Calculated properties

When the (110) surface of Ir8Ni (space group I4/mmm) (11.4 Å film) is calculated with GGA-PBEsol, the work function φ is 5.67 eV.
We ran r²SCAN on rhombohedral Al₆N₅P (space group R3) and found that its onset of the high-absorption region (α ≥ 10/μm) is 4.560 eV, its reflectance at 589 nm is 16.16 %, its n(589 nm) is 2.345, its imaginary refractive index (589 nm) is 0.000, its n(193 nm) is 2.900 and its imaginary refractive index (193 nm) is 1.033.
When the point defect Sc_In (site 2 of 2) in tetragonal ordered In₀.₆Ga₀.₄N (space group I-4m2) (sublattice concentration 1/15) is calculated with r²SCAN, the lattice parameter along the a axis is 3.373 angstrom, the length of lattice vector c is 24.16 angstrom, the average of the 4 shortest interatomic distances from the doping site is 2.086 angstrom and the relative variation of the volume per atom is -0.326 %.
When Cr substituting for Ag in AgAlO2 (space group P63/mmc) (1 in 8) is calculated with PBEsol+SOC, the total magnetization of the cell is 4.99 μ_B, the maximum spin magnetic moment on a single atom is 3.833 μ_B and the maximum magnitude of the site-projected orbital moment is 0.016 μ_B.
When Mo substituting for Rh in VRh3 (space group Pm-3m) (1 in 24) is calculated with r²SCAN, the lattice parameter along the a axis is 3.781 angstrom, the average of the 12 shortest interatomic distances from the doping site is 2.681 angstrom and the relative variation of the volume per atom is 0.559 %.
When tetragonal cesium rubidium palladium hydride CsRbPdH₄ (space group P-4n2) is calculated with DD-PBE0, the theoretical band gap is 5.74 eV.
When the (010) surface of RuNi4 (space group Immm) (5.3 Å film) is calculated with BEEF-vdW (remark: doubtful), the work function φ is 5.12 eV.
We ran r²SCAN on the (001) surface of monoclinic SrCa₄Ag₂ intermetallic (space group P2₁/m) (t_film = 8.2 Å) and found that its theoretical band gap is 0.00 eV.
We ran r²SCAN on a (100)-oriented slab of CaPd₂Sn intermetallic (thickness t ≈ 8 Å (ordered-cell indices)) and found that its work function φ is 3.36 eV.
We ran r²SCAN on a substitutional vanadium impurity at the Al site in chalcopyrite silver aluminum sulfide (sublattice concentration 1/8) and found that its lattice parameter along the a axis is 5.724 angstrom, its length of lattice vector c is 10.41 angstrom, its average of the 4 shortest interatomic distances from the doping site is 2.305 angstrom and its relative variation of the volume per atom is 0.371 %.
We ran SevenNet-0 (machine-learned potential) on Li4SnSiS6 (space group P1) and found that its bulk elastic modulus is 27 GPa.
We ran GGA-PBEsol on the (10-10) surface of hexagonal calcium gold tin germanide Ca₃AuSn₃Ge₂ (space group P-62m) (t_film = 13.0 Å) and found that its surface energy per unit area is 0.62 J/m².
We ran MS0 on trigonal FeCo₈Ni₃ intermetallic (space group P-31m) and found that its DOS near E_F (about ±0.4 eV) is 0.738 states/eV per atom, its electron spin polarization in an energy window around E_F is -50.62 % and its maximum spin magnetic moment on a single atom is 2.791 μ_B.
When monoclinic Ag₄CuAl₃ intermetallic (space group P2/m) is calculated with EAM (force field), the G_H is 32.79 GPa, the E_Hill is 89.51 GPa, the ν_VRH is 0.365, the longitudinal wave speed c_L in a polycrystal is 4.587 km s⁻¹, the transverse wave speed c_T in a polycrystalline solid is 2.115 km s⁻¹ and the Debye temperature from elastic constants is 279.7 K.
When Nb substituting for Ta in LaTa4O12 (space group Im-3m) (1 in 8) is calculated with r²SCAN+SOC, the substitutional energy is 0.80 eV.
When the neutral point defect V_Sn (site 1 of 6) in rhombohedral ordered Sn₀.₆Ge₀.₁Si₀.₃ (space group R3m) (30-atom host supercell, chemical potentials taken from the elemental phases) is calculated with PET-OMat-S (machine-learned potential) (remark: doubtful: a label or description may not fit the structure that was computed), the ΔE_f is 2.40 eV.
We ran MS0 on the (100) surface of tetragonal uranium oxyselenide (space group P4/nmm) (t_film = 5.7 Å) and found that its maximum spin magnetic moment on a single atom is 2.143 μ_B.
When TiVO4 (space group P21/m) is calculated with r²SCAN, the maximum spin magnetic moment on a single atom is 0.783 μ_B.
We ran PET-MAD-S 1.6 (machine-learned potential) on tetragonal zinc selenide (space group P4₂/mnm) and found that its ΔH_f is -0.81 eV atom⁻¹. As measured, ZnSe (F-43m) has a formation enthalpy of -38 kcal/mol (298 K).
When the point defect Ga_Zn in cubic HfIr₂Zn intermetallic (space group Fm-3m) (sublattice concentration 1/8) is calculated with r²SCAN, the lattice parameter along the a axis is 6.273 angstrom, the average of the 8 shortest interatomic distances from the doping site is 2.704 angstrom and the relative variation of the volume per atom is 0.163 %.
We ran GGA-PBEsol on monoclinic barium calcium silver oxide BaCa₂Ag₃O₆ (space group C2/m) and found that its DOS near E_F (about ±0.4 eV) is 0.168 states/eV per atom.
We ran vdW-DF-cx on the (100) surface of monoclinic ordered LaP₀.₈Sb₀.₂ (space group C2/m) (t_film = 18.6 Å) and found that its DOS near E_F (about ±0.2 eV) is 0.223 states/eV per atom.
We ran HSEsol on the point defect Au_Mg (14-fold site) in tetragonal BaMg₆Al₂ intermetallic (space group P4/mmm) (2.08% Au doping) and found that its DOS near E_F (about ±0.4 eV) is 0.371 states/eV per atom.
When the (110) surface of tetragonal ZrNb₄Mn₅ intermetallic (space group P4/mmm) (t_film = 8.6 Å) is calculated with HSE (remark: doubtful), the work function φ is 4.21 eV.
When the neutral point defect V_S in rhombohedral Ag₃TaSSe₃ (space group R3m) (32-site supercell) is calculated with GAM, the theoretical width of the largest electronic gap close to E_F is 1.615 eV and the theoretical occupied-unoccupied gap is 1.615 eV.
When the (100) surface of Li2ZrO3 (space group Cmmm) (4.2 Å film) is calculated with HSEsol, the theoretical band gap is 5.68 eV. In experiments on bulk Li2ZrO3 (C2/c), the smallest direct gap is 5.5 eV (powder, UV-vis diffuse reflectance).
When the (11-20) surface of rhombohedral scandium tin nitride Sc₂SnN (space group R-3m) (t_film = 9.8 Å) is calculated with r²SCAN+D3(BJ), the DOS near E_F (about ±0.2 eV) is 0.474 states/eV per atom.
We ran PBEsol+DMFT on the (10-10) surface of hexagonal ruthenium aluminum silicide RuAl₆Si₂ (space group P-62m) (t_film = 11.7 Å) and found that its largest long-lived d-shell local moment in the paramagnetic state is 0.028 μ_B, its maximum equal-time d-shell moment is 1.346 μ_B and its mass enhancement m*/m is 1.023.
We ran HSE on tetragonal Ag₂MnGeTe₄ (space group I-42m) and found that its maximum spin magnetic moment on a single atom is 4.460 μ_B.
When the (001) surface of ZrCoSi (space group Pnma) (17.6 Å film) is calculated with r²SCAN, the surface energy per unit area is 2.68 J/m².
We ran PET-OMat-S (machine-learned potential) on cubic vanadium chromium manganese silicide VCrMnSi (space group F-43m) and found that its lowest zone-center optical phonon frequency (negative if imaginary) is 254.4 cm⁻¹.
We ran PET-OMAD-S (machine-learned potential) on the point defect Zr_Pt in hexagonal platinum boride Pt₂B (space group P6₃/mmc) (sublattice concentration 1/16) and found that its substitutional energy is -1.49 eV.